DFT results

At the HSE06+D3 level, Ga3SbSe2Br2 in Imm2 shows a calculated band gap of 1.7 eV.
At the optB86b-vdW level, SnI2Cl6 in I4/m shows a calculated band gap of 0.5 eV.
According to r²SCAN+rVV10, Cs2PdI4 in P4/mmm has a calculated band gap of 1.2 eV.
According to GW (G0W0 from r²SCAN), SnSb2Br2 in R-3m (start: r²SCAN) has a calculated band gap of 1.0 eV.
According to DD-RSH-CAM with spin-orbit coupling, Hg2CdCl4 in C2/m has a calculated band gap of 4.9 eV.
At the HSE level, Na13C4F12 in P4/mmm shows a calculated band gap of 3.4 eV.
At the GW (G0W0 from r²SCAN) level, NaBC in P6_3/mmc shows a calculated band gap of 2.0 eV.
According to HSE, MnS2 in Pnnm has a calculated band gap of 1.1 eV. In experiments on MnS2 (Pa-3), the band gap is 2.0 eV (approximate value quoted from Zhou et al.).